Calculated properties

* NaCu$_{3}$ZrTeSeS$_{2}$ (space group Cm): mBJ conduction-band effective mass 1.26 m₀
* RuCu$_{3}$Zn$_{4}$ (space group P4/mmm), neutral ruthenium-on-zinc antisite defect ($\mathrm{Ru_{Zn}}$), 32-atom cell, from the pure elements: r2SCAN+SOC (remark: doubtful: it includes the strain energy of another functional's geometry) formation energy 1.02 eV
* MgCdS$_{2}$ (space group P$\bar{4}$m2), neutral vacancy on the cadmium sublattice ($\mathrm{V_{Cd}}$), 32-atom cell, from the pure elements: hybrid DFT (HSE06) (remark: doubtful: it includes the strain energy of another functional's geometry) formation energy 5.29 eV
* YCuP (space group P6$_{3}$/mmc), neutral yttrium self-interstitial ($\mathrm{Y_{i}}$), 24-atom cell: DFT (r2SCAN) largest atomic shift in the host crystal 0.894 Å
* Sn$_{3}$AsTe$_{2}$ (space group I4/mmm): DFT (r2SCAN) ΔH$_{f}$ -0.14 eV atom⁻¹
* (11$\bar{2}$0)-oriented hafnium indium carbide surface (space group R3m), 6.6 Å film: r2SCAN+SOC density of states within about 0.2 eV of the Fermi energy 0.722 states/eV per atom
* Pb$_{3}$SnSeTe$_{3}$ (space group Pmm2), neutral tellurium self-interstitial ($\mathrm{Te_{i}}$), 32-atom cell: DFT (r2SCAN) calculated largest energy gap near the Fermi level 0.326 eV, calculated ε(lowest unoccupied) − ε(highest occupied) 0.326 eV
* K$_{2}$NiTe$_{2}$ (space group C2/m): DFT (r2SCAN) conduction-band effective mass 0.54 m₀
* zirconium trisulfide, chlorine substitutional on sulfur ($\mathrm{Cl_{S}}$) (3-fold site) in a sheet, 4.17% Cl: vdW-DF2 (remark: doubtful) total spin moment per cell 0.333 μ_B, maximum spin magnetic moment on a single atom 0.133 μ_B
* ZrTiO4 (space group P-421m), (100) surface, 9.4 Å film: hybrid DFT (HSE06) calculated electronic band gap 4.60 eV; vs experimental value: bulk ZrTiO4 (alloy, Pbcn): band gap 3.65 eV (diffuse reflectance at room temperature)
* UPdIn (space group P-62m): OFR2 density of states within about 0.2 eV of the Fermi energy 1.367 states/eV per atom, spin polarization P close to the Fermi level 61.33 %, maximum spin magnetic moment on a single atom 2.251 μ_B; vs experimental value: ordered moment 1.5 μB (ZrNiAl type, single crystal, for U, square-up +-++- structure below 8.5 K, neutron diffraction)
* Cd$_{3}$ZnO$_{4}$ (space group Cmmm), neutral vacancy on the cadmium sublattice ($\mathrm{V_{Cd}}$) (site 2 of 2), 32-atom cell: r2SCAN+D4 total spin moment per cell 1.938 μ_B, maximum spin magnetic moment on a single atom 0.188 μ_B
* NbWMo4 (space group Cmm2), (010) surface, 4.5 Å film: DFT (r2SCAN) density of states within about 0.2 eV of the Fermi energy 0.957 states/eV per atom
* MgCd$_{3}$Te$_{4}$ (space group Cm): PET-MAD-S 1.6 (machine-learned potential) ΔH$_{f}$ -0.71 eV atom⁻¹
* Si4C3Ge (space group Pmn21): DFT (r2SCAN) density of states within about 0.4 eV of the Fermi energy 0.114 states/eV per atom
* AgZn7Ga4 (space group P-3m1), neutral Ag vacancy, 48-atom cell, from the pure elements: hybrid DFT (HSE06) (remark: doubtful: it includes the strain energy of another functional's geometry) formation energy 0.51 eV